AgNCO in P21/m, monoclinic, tin-on-nitrogen substitution, 1 in 8
functional: r²SCANh
computed energy gap between occupied and unoccupied states: 1.239 eV
M_tot per cell: 1 Bohr magnetons
largest local magnetic moment (spin contribution): 0.106 Bohr magnetons

YHOS in P21/m, (010) surface, 9.7 Å film
functional: optB86b-vdW
E_vac − E_VBM: 5.1 eV

Ag12Ba in C2/m, monoclinic
functional: r2SCAN
length of lattice vector a: 11.11 Å
cell length b: 9.610 Å
unit-cell parameter c: 5.579 Å

V5Pd in C2/m, (100) surface, 4.4 Å film
functional: PBEsol
surface energy γ: 3.3 J/m²

alpha-Sr2VO4 in I4/mmm, Ni substituting for V, 1 in 5
functional: PBEsol+DMFT
maximum long-time d-shell magnetic moment in the paramagnetic phase: 1.786 Bohr magnetons
maximum equal-time d-shell moment: 1.851 Bohr magnetons

Cd2PbSTe2(11-20) surface in P3m1, trigonal, 9.3 Å film
functional: TASK
computed band gap: 2.7 eV

NiAgCu2In2 in P3m1, Pd substituting for Ag, 1 in 6
functional: HSE06
substitution energy E_sub: -1.0 eV

gamma-titanium aluminide in P4/mmm, tetragonal, vanadium-on-titanium substitution, 1 in 16
functional: r²SCAN+rVV10
density of states N(E) averaged over approximately E_F ± 0.4 eV: 0.781 states/eV per atom

Al2Cu9Ge in P4/mmm, tetragonal, antimony-on-germanium substitution, 1 in 4
functional: PBEsol
substitution energy E_sub: 0.6 eV

Sn3Sc4 in I-43d, cubic
functional: LDA
remark: doubtful: the average over energy may be far from the value at the Fermi level itself, and can even change the other way
density of states N(E) averaged over approximately E_F ± 0.4 eV: 0.694 states/eV per atom

ordered Cd0.125Zn0.875S in Pm, monoclinic, phosphorus-on-sulfur substitution (site 6 of 8), 1 in 16
functional: LDA
remark: doubtful: it includes the strain energy of another functional's geometry
substitution energy E_sub: 2.4 eV

lanthanum oxide in R-3c, rhombohedral, sulfur-on-oxygen substitution, 1 in 18
functional: HSE06
computed maximum bandgap in the neighbourhood of the Fermi energy: 4.859 eV
computed energy gap between occupied and unoccupied states: 4.859 eV
experiment: undoped La2O3 (P-3m1): band gap = 5.5 eV (optical edge)

Ti2VIr3 in P4/mmm
functional: r2SCAN
formation energy: -0.8 eV/atom

ordered MoS1.25Te0.75 in Pm, monoclinic, bismuth-on-tellurium substitution (site 1 of 3), 1 in 6
functional: BEEF-vdW
remark: doubtful: the moment doesn't fit the electron count, so bands are partly filled on this k-mesh
M_tot per cell: 0.875 Bohr magnetons
largest local magnetic moment (spin contribution): 0.237 Bohr magnetons

NbHfAlO6 in P42nm, tetragonal
functional: rMS-RPBEl
directional harmonic mean hole mass ⟨1/m_h*⟩⁻¹: 1.954 m₀

GaCuY2 in P4/mmm, tetragonal, tin-on-gallium substitution, 1 in 8
functional: AM05
remark: doubtful: it includes the strain energy of another functional's geometry
substitution energy E_sub: -0.1 eV

Ga6Ti5Hf(001) surface in Immm, orthorhombic, 6.0 Å film
functional: r2SCAN
surface energy γ: 1.7 J/m²

NiBiF5 in C2/c
functional: HSE06
remark: not the ground state
computed maximum bandgap in the neighbourhood of the Fermi energy: 5.101 eV
computed energy gap between occupied and unoccupied states: 5.101 eV
largest local magnetic moment (spin contribution): 1.800 Bohr magnetons

15R-SiC in R3m, Mo substituting for Si (site 5 of 5), 5% Mo
functional: HSE06
computed energy gap between occupied and unoccupied states: 0.965 eV
M_tot per cell: 2 Bohr magnetons
largest local magnetic moment (spin contribution): 1.125 Bohr magnetons

GeS2 in Fdd2, (010) surface, 9.4 Å film
functional: HISS
E_vac − E_VBM: 7.4 eV

ScYSb(100) surface in P4/nmm, tetragonal, 10.7 Å film
functional: HSE03
density of states N(E) averaged over approximately E_F ± 0.2 eV: 0.902 states/eV per atom

GaAgPd2, (110) thin film, about 8 Å thick, with Li for the outermost Ag
functional: BEEF-vdW
workfunction: 4.4 eV

InMgLi2(110) surface in Fm-3m, cubic, 14.1 Å film
functional: HSE12s+SOC
remark: doubtful: it includes the strain energy of another functional's geometry
surface energy γ: 0.7 J/m²

GdKS2(11-20) surface in R-3m, rhombohedral, 8.1 Å film
functional: r2SCAN
E_vac − E_VBM: 4.7 eV